DFT results

Task: estimate the r²SCAN+U+rVV10 result for V2O3F3 (space group No. 8).
Answer: average volume per atom 11.5 Å³/atom

Q: What does DFT-r2SCAN give for Sr2FeGa3 (space group No. 194)?
A: The average volume per atom is 22.6 Å³/atom.

Task: estimate the r²SCAN+rVV10 result for MgSb (space group No. 61).
Answer: average volume per atom 28.2 Å³/atom

Task: estimate the DFT-r2SCAN result for Sr2Ga3Sn (space group No. 69).
Answer: average volume per atom 27.2 Å³/atom

Task: estimate the DFT-r2SCAN result for perovskite-type TmRh3B.
Answer: average volume per atom 14.2 Å³/atom
Measurements on it find a volume of 14.24 Å³/atom (diffraction).

Task: estimate the r²SCAN+U result for Rb2V3MoF12 (space group No. 166).
Answer: average volume per atom 16.3 Å³/atom

Task: estimate the r²SCAN+rVV10 result for RbNdSeS (space group No. 160).
Answer: average volume per atom 30.6 Å³/atom

Task: estimate the DFT-r2SCAN result for K2Be2Si6O15 (space group No. 36).
Answer: average volume per atom 13.3 Å³/atom
When it is measured, the volume is 13.21 Å³/atom (diffraction).

Q: What does DFT-r2SCAN give for Li3NdTb2Se6 (space group No. 12)?
A: The average volume per atom is 23.9 Å³/atom.

Task: estimate the r²SCAN+U result for Ba3Al2MoO8 (space group No. 164).
Answer: average volume per atom 14.7 Å³/atom

Q: What does DFT-r2SCAN give for Sr2Ga2Sn3 (space group No. 63)?
A: The average volume per atom is 28.6 Å³/atom.

Q: What does DFT-r2SCAN give for Na5AgSi2S7 (space group C2/c)?
A: The average volume per atom is 21.7 Å³/atom.